Simulation summary

Pb5As4 (P-3m1) by optB86b-vdW => energy of formation 0.03 eV/atom
AlGaN2 (R3m) by r²SCAN => energy of formation -1.12 eV/atom
TiCoPr2O6 (P21/c) by r²SCAN+U => energy of formation -3.18 eV/atom
MgTe (P-6m2) by r²SCAN => energy of formation -0.73 eV/atom; vs measured: MgTe (P63mc): formation enthalpy -208 kJ/mol, or -1.08 eV/atom (powder, tabulated experimental enthalpy)
Al2LiAsS2 (I-4m2) by r²SCAN => energy of formation -1.15 eV/atom
V3Ta3Ce2S12 (P-62m) by r²SCAN => energy of formation -1.50 eV/atom
HfIr3H (R3m) by r²SCAN => energy of formation -0.64 eV/atom
Ta2Zr2O9 (Pm) by HSE06 => energy of formation -3.23 eV/atom
ZnGa2SnP4 (P-42m) by r²SCAN => energy of formation -0.39 eV/atom
SbAs2Se2 (R-3m) by vdW-DF-cx => energy of formation -0.10 eV/atom
WNbKO6 (F-43m) by r²SCANh => energy of formation -2.52 eV/atom
Zr4Ba4RbN8F (I4/mmm) by r²SCAN => energy of formation -1.66 eV/atom
Os2Th (P63/mmc) by r²SCAN => energy of formation -0.25 eV/atom
Mg3B2 (R-3m) by r²SCAN+rVV10 => energy of formation -0.09 eV/atom
V2O4F (C2/m) by r²SCAN+U+rVV10 => energy of formation -2.32 eV/atom
CuBe2GaTe4 (I-4) by r²SCAN+rVV10 => energy of formation -0.38 eV/atom